Benchmark for K3Ta2AsS11 (Cc)

Band gap
- expt.: 2.21 eV (optical gap, powder, electronic absorption spectroscopy)
- calculated, mBJ, on the r2SCAN structure: 2.54 eV
- calculated, r2SCAN+DMFT at 600 K with a fixed double counting, paramagnetic, on the r2SCAN structure: 2.60 eV
- calculated, DFT (PBE): 1.85 eV
- calculated, DFT (PBEsol): 1.75 eV
- calculated, hybrid DFT (HSE06): 2.82 eV
- calculated, r2SCAN, corrected for spin-orbit coupling: 2.11 eV
- calculated, r2SCAN+rVV10, corrected for spin-orbit coupling: 2.07 eV
- calculated, DFT (r2SCAN): 2.13 eV
- calculated, AM05: 1.83 eV
- calculated, r2SCAN0: 3.70 eV
- calculated, vdW-DF2: 1.81 eV
- calculated, G0W0@HSE06, on the r2SCAN structure: 3.57 eV
- calculated, PBE0: 3.54 eV
- calculated, revPBE+D3: 1.81 eV

Volume
- expt.: 24.22 Å³/atom (100 K, diffraction)
- calculated, HSE06+D3: 23.14 Å³/atom
- calculated, DFT (LDA): 22.51 Å³/atom
- calculated, revTPSS: 25.69 Å³/atom
- calculated, DFT (PBEsol): 24.26 Å³/atom
- calculated, BEEF-vdW: 26.9 Å³/atom
- calculated, MS2: 25.57 Å³/atom
- calculated, DFT (r2SCAN): 25.49 Å³/atom
- calculated, r2SCANh: 25.49 Å³/atom
- calculated, r2SCAN0: 25.45 Å³/atom
- calculated, r2SCAN+D3: 24.31 Å³/atom
- calculated, hybrid DFT (HSE06): 26.36 Å³/atom
- calculated, r2SCAN+D4: 24.76 Å³/atom
- calculated, DFT (PBE): 26.78 Å³/atom
- calculated, PBE0: 26.34 Å³/atom